| formula | symmetry | case | method | remark | result | experiment |
|---|---|---|---|---|---|---|
| Nb1 S1 Se1 | P$\bar{6}$m2, No. 187 | - | LDA | - | density of states within about 0.2 eV of the Fermi level 0.901 states/eV per atom | - |
| AgCuPdSn | F-43m | - | LAK | - | density of states within about 0.2 eV of the Fermi level 0.288 states/eV per atom; mean Fermi velocity 11.66 10⁵ m/s | - |
| body-centered tetragonal Sn | I4/mmm, No. 139 | - | LDA | - | density of states within about 0.2 eV of the Fermi level 0.550 states/eV per atom; mean Fermi velocity 14.68 10⁵ m/s; shear modulus (Hill average) 11.88 GPa; Young's modulus (Hill average) 33.31 GPa; elastic constant C11 63.90 GPa; elastic constant C12 47.20 GPa | Sn (I41/amd): Young's modulus 50 GPa; Sn (tetragonal, I41/amd): shear modulus 20.4 GPa (polycrystal) |
| L12 Pd$_{3}$Au | - | +2% (110) biaxial strain, out-of-plane dimension fixed | r2SCAN | - | density of states within about 0.2 eV of the Fermi level 1.208 states/eV per atom; energy relative to the unstrained cell 14.45 meV/atom; mean in-plane stress, positive in tension 6.937 GPa | - |
| TiCrC | P3m1 | - | LDA | - | density of states within about 0.2 eV of the Fermi level 1.038 states/eV per atom; mean Fermi velocity 1.531 10⁵ m/s; spin polarisation near the Fermi level -5.57 %; largest spin moment on one atom 0.179 μB | - |
| Cl1 Te1 Zn1 | P2$_{1}$/m, No. 11 | - | LDA | doubtful | density of states within about 0.2 eV of the Fermi level 0.146 states/eV per atom | - |
| LuRu3B2 | P6/mmm | -1.5% biaxial strain in the (0001) plane | WC | - | density of states within about 0.2 eV of the Fermi level 0.607 states/eV per atom | - |
| CoPd2NiGe4 | Pm | -1.5% biaxial strain in the (001) plane, other dimensions held | PBEsol | - | density of states within about 0.2 eV of the Fermi level 0.298 states/eV per atom; energy relative to the unstrained cell 7.548 meV/atom; mean in-plane stress, positive in tension -5.830 GPa | - |
| Ge1 Hf1 | Fm$\bar{3}$m, No. 225 | - | PBEsol | - | density of states within about 0.2 eV of the Fermi level 0.263 states/eV per atom; mean Fermi velocity 4.892 10⁵ m/s | - |
| C16 Zr$_{2}$Ni | - | under uniaxial strain of -3% in the [100] direction | LDA | - | density of states within about 0.2 eV of the Fermi level 1.082 states/eV per atom | - |
| Al5 Nb3 | Pmmm, No. 47 | - | SCAN | - | density of states within about 0.2 eV of the Fermi level 0.495 states/eV per atom | - |
| S3 Se1 Sn1 W1 | P3m1, No. 156 | - | rev-vdW-DF2 | - | density of states within about 0.2 eV of the Fermi level 0.232 states/eV per atom | - |
| ordered Cd$_{0.5}$Zn$_{0.5}$O | R$\bar{3}$m, No. 166 | - | LDA | doubtful | density of states within about 0.2 eV of the Fermi level 0.016 states/eV per atom | - |
| As1 Fe2 I1 | - | two-dimensional (2D) nanosheet | PBE | - | density of states within about 0.2 eV of the Fermi level 0.597 states/eV per atom; spin polarisation near the Fermi level -8.25 %; largest spin moment on one atom 2.490 μB | - |
| Mn2NiCo | C2/m | at 7.5 GPa | r2SCAN | - | density of states within about 0.2 eV of the Fermi level 1.466 states/eV per atom; mean Fermi velocity 2.688 10⁵ m/s | - |
| Ge1 Sb2 Te4 | R$\bar{3}$m, No. 166 | - | r2SCAN+rVV10 | doubtful | density of states within about 0.2 eV of the Fermi level 0.307 states/eV per atom | - |